Hf4B2O11 (P1) | PBE | V/N 13.2 Å³ per atom
TiCuAs (P-62m) | r2SCAN | V/N 14.5 Å³ per atom
monoclinic Li3Al2H8(BH4) (P21/c, monoclinic) | r2SCAN | V/N 10.0 Å³ per atom
CaPd3Si2 (Imma) | r2SCAN | V/N 16.7 Å³ per atom
orthorhombic CaTiN2 (Pmmn, orthorhombic) | r²SCAN+rVV10 | V/N 13.2 Å³ per atom; vs experiment: volume 13.41 Å³/atom (293 K, diffraction)
KMgBi (P4/nmm) | r²SCAN+rVV10 | V/N 33.0 Å³ per atom
VTc (Fd-3m) | r2SCAN | V/N 13.8 Å³ per atom; vs experiment: VTc (Pm-3m): volume 13.84 Å³/atom (diffraction)
trigonal iridium disulfide (IrS2) (P-3m1, trigonal) | r2SCAN | V/N 17.6 Å³ per atom; vs experiment: IrS2 (Pnma): volume 16.54 Å³/atom (diffraction)